Calculated properties

## Rb2TeO2F4 (No. 87)
HLE16 results
relative permittivity εr (electronic contribution, averaged over directions): 1.858
reflectivity at 589 nm: 3.561 %
refractive index at 589 nm: 1.465
optical constant k at λ = 589 nm: 0.000
refractive index at 193 nm: 0.802
optical constant k at λ = 193 nm: 0.677

## Ca4SbBr5 (No. 12)
PBEsol+D3(BJ) results
theoretical minimum direct band gap: 1.560 eV

## Tl2ZnF4 (I4/mmm)
WC results
average electron effective mass: 0.48 m_e

## Cr2Ta3 (No. 139)
PBEsol+DMFT results
largest long-lived d-shell local moment in the paramagnetic state: 0.314 μB
largest instantaneous d-shell magnetic moment: 1.891 μB
m*/m_band: 1.210

## ordered K0.5Na0.5NbO3 (No. 8)
MACE-MPA-0 (machine-learned potential) results
remark: doubtful
G_Hill: 51.64 GPa
Young's modulus (Voigt–Reuss–Hill average): 127.7 GPa
Poisson's ratio from the Hill-averaged bulk and shear moduli: 0.236
longitudinal wave speed cL in a polycrystal: 5.945 km/s
polycrystalline shear wave velocity: 3.495 km/s
Debye temperature from elastic constants: 484.3 K
measured: K0.5Na0.5NbO3 (alloy, Amm2): Young's modulus = 102 GPa (298 K, poled ceramic, constant field); K0.5Na0.5NbO3 (alloy, Amm2): shear modulus = 45.47 GPa (98% dense, resonant ultrasound spectroscopy), Debye temperature = 513.1 K (from elastic constants, ultrasonic interferometry at 2.7-10.8 GPa)

## ZnAg (Fd-3m)
r2SCAN+SOC results
density of states within about 0.2 eV of the Fermi energy: 0.263 states/eV per atom

## PdS6Br2 (No. 2), ε_[001] = +0.5%, uniaxial
SOGGA11-X results
theoretical band gap: 4.02 eV

## Mo10B4AsP (No. 97)
r²SCAN results
density of states within about 0.4 eV of the Fermi energy: 0.634 states/eV per atom